Simulation summary

compound  space group  case  measured  functional  remark  result
corundum vanadium trioxide  R-3c, no. 167  at 15 GPa  V2O3 (R-3c) at ambient pressure: ordered moment 1.2 μB (for V)  PBE+rVV10L+U  doubtful: differences from other cells or methods may come from unequal k-meshes, smearings or other settings  maximum local spin moment 1.926 μB
1T-Li2MnO2  -  +1.5% axial strain in the [0001] direction  -  SCAN  -  maximum local spin moment 4.513 μB
Ba2LaRuO6  R-3, no. 148  at 5 GPa  Ba2LaRuO6 (P-1) at ambient pressure: ordered moment 1.96 μB (powder, for Ru, neutron diffraction)  PBE0@PBE  -  maximum local spin moment 1.997 μB
iron dichloride  C2/m, no. 12  -1.5% (001) biaxial strain  unstrained FeCl2 (hexagonal, R-3m): ordered moment 4.4 μB (for Fe, neutron diffraction)  DFT (PBEsol)  not the ground state  maximum local spin moment 3.343 μB
Ta3Mn8Hg  Cm, no. 8  -  -  DFT (PBE)  -  maximum local spin moment 1.260 μB
BaLaCo2O6  P4/mmm, no. 123  -  -  DFT (PBEsol)  doubtful  maximum local spin moment 1.707 μB
K2NiF4-type dirubidium manganese tetrafluoride  -  -  -  DFT (PBEsol)  -  maximum local spin moment 4.487 μB
MnP-type FeP  Pnma  +3% biaxial strain in the (010) plane  unstrained FeP (Pnma): ordered moment 0.37 μB (for Fe, 4.2 K, Fe II site)  DFT (PBEsol)  -  maximum local spin moment 0.627 μB; strain-induced change in total energy 25.88 meV atom⁻¹; half-trace of the in-plane stress tensor (compression negative) 12.40 GPa
ordered NaMnAs0.5Sb0.5  P4mm, no. 99  -  -  PBE0  -  maximum local spin moment 4.161 μB
V2WMoS8  P-6m2  +2% uniaxial strain along [1-100]  -  HSE06 hybrid DFT  -  maximum local spin moment 1.001 μB
chromium orthoniobate  I-4m2, no. 119  -  -  DFT (PBE)  -  maximum local spin moment 2.760 μB
Mg2IrNiO6  P2_1/c, no. 14  -  -  PBE+U  -  maximum local spin moment 1.700 μB